Calculated properties

CaAg3Zn2 (space group Cmmm); HSE06 (remark: without LO-TO splitting); highest-frequency Γ mode without LO–TO splitting 200 cm⁻¹
MgTiTeO6 (space group P312); PBEsol (remark: without LO-TO splitting); highest-frequency Γ mode without LO–TO splitting 659 cm⁻¹
BCl (space group P42/nmc), at a pressure of 1.5 GPa; rVV10 (remark: without LO-TO splitting); highest-frequency Γ mode without LO–TO splitting 1353 cm⁻¹; vs experiment: BCl (P42/nmc) at ambient pressure: highest zone-centre phonon 1302 cm⁻¹ (Raman and infrared spectroscopy)
GaScIn2N4 (space group Cm), +2% (100) biaxial strain, out-of-plane dimension fixed; r²SCAN (remark: without LO-TO splitting); highest-frequency Γ mode without LO–TO splitting 590 cm⁻¹
TaSi2 (space group Fddd); PBEsol (remark: without LO-TO splitting); highest-frequency Γ mode without LO–TO splitting 420 cm⁻¹
Sc2HfSe4 (space group Cmmm); PET-OMat-S (machine-learned potential) (remark: without LO-TO splitting); highest-frequency Γ mode without LO–TO splitting 257 cm⁻¹
SrMn2Bi2 (space group I4/mmm), at 0.5 GPa; SevenNet-l3i5 (machine-learned potential) (remark: doubtful: it relaxed to a cell whose proportions differ from the given one's by over 8%; without LO-TO splitting); highest-frequency Γ mode without LO–TO splitting 117 cm⁻¹
VMoF6 (space group R-3); PBEsol (remark: without LO-TO splitting); highest-frequency Γ mode without LO–TO splitting 502 cm⁻¹